DFT results

## monoclinic NbSe2Br2 [#12], sheet, 1 ML
MS1 results
ionization potential: 5.4 eV

## TiTaO4 [P2/c]
HSE06 results
remark: doubtful
theoretical band gap: 1.6 eV

## orthorhombic SrPtZn [#62], (010) face, thickness t = 6.7 Å
HSE03+SOC results
theoretical band gap: 0.0 eV

## tetragonal In2GaAs2Sb [#119], (100) face, thickness t = 10.7 Å
r²SCAN results
mean distance to the nearest neighbour: 2.585 Å
distance between the film's outermost nuclei: 9.582 Å
shortest distance between two atoms: 2.432 Å

## cubic perovskite BaMoO3 [Pm-3m], As substituting for O, 1 in 24
r²SCAN results
remark: doubtful: the cell's symmetry or starting geometry may have kept it from a lower structure
mean distance from the doped site to its 2 nearest neighbours: 2.235 Å
change in volume per atom: 4.031 %

## tetragonal Sc4Ir3Ni [#139], Co substituting for Ir (site 1 of 2), 1 in every 12 substituted
PBEsol results
substitution energy: 1.4 eV

## orthorhombic TiNbGaAl [#47]
MS-B86bl results
density of states within about 0.4 eV of the Fermi level: 0.540 states/eV per atom

## Mg6NiO8 [Fm-3m]
r²SCAN results
mean electron mass: 1.00 electron masses

## monoclinic barium calcium tungstate [#12], (010) face, thickness t = 8.8 Å
r²SCAN results
surface energy: 1.1 J/m²

## orthorhombic CrMn2C [#63]
r²SCAN results
energy of formation: 0.2 eV per atom

## BaO6Br2 [C2/c], (110) surface, 12.3 Å film
r²SCAN results
ionization potential: 6.9 eV

## Mo3S2Se4, sheet
LDA results
remark: doubtful
electron affinity: 3.8 eV

## monoclinic Mn4SnO8 [#12], S substituting for O (site 2 of 3), 1 in every 16 substituted
PBEsol results
remark: not the ground state
net spin moment of the cell: 32 μB
largest spin moment on one atom: 3.422 μB

## wurtzite boron phosphide, (10-10) face, thickness t = 16.5 Å
PBEsol results
theoretical smallest direct gap: 1.250 eV
lab value: BP (F-43m): smallest direct gap = 4.25 eV (film, photo- and electroreflectance)

## tetragonal FeIr8 [#139], (100) face, thickness t = 8.1 Å
r²SCAN results
remark: doubtful
work function: 4.9 eV

## hexagonal Sr4Pd5Zn3 [#187], neutral Zn vacancy (site 1 of 2), 36-atom simulation cell
r²SCAN results
mean outward shift of the defect site's first shell of neighbours: 0.105 Å
largest shift of a host atom: 0.105 Å